When AcLi2NaP2 in P-3m1 (-3% equibiaxial strain in (0001)) is calculated with LDA, the calculated lowest direct band-gap energy E_dir is 0.891 eV.
We ran B1WC on As2Ga4NSb in I-42m (under 1.5 GPa pressure) and found that its calculated lowest direct band-gap energy E_dir is 1.337 eV.
When ZnTe (P63mc) is measured, the band gap is 2.3 eV (nanostructure, micro-photoluminescence of single nanowires at room temperature). When wurtzite ZnTe in P63mc (+1.5% uniaxial strain along [11-20]) is calculated with r2SCAN0, the calculated lowest direct band-gap energy E_dir is 3.164 eV.
When YSc2In2N5 in Cm (+4.5% biaxial strain in the (001) plane, other dimensions held) is calculated with DD-PBE0, the calculated lowest direct band-gap energy E_dir is 1.967 eV.
In experiments on Sb2Se3 (Pnma), the smallest direct gap is 1.22 eV. We ran DSH on antimony(III) selenide (Sb2Se3) in P-1 and found that its calculated lowest direct band-gap energy E_dir is 1.924 eV.
As measured, Ta2O5 (Amm2) at ambient pressure has a band gap of 4.0 eV (powder, diffuse reflectance). We ran HSE06 on Ta2O5 in Cmmm (at 9 GPa) and found that its calculated lowest direct band-gap energy E_dir is 4.389 eV.
We ran RS-DDH on SSe3SnZr in P3m1 (under 2 GPa pressure) and found that its calculated lowest direct band-gap energy E_dir is 1.574 eV.
We ran AM05 on K2O4PTl in I-42m and found that its calculated lowest direct band-gap energy E_dir is 3.508 eV.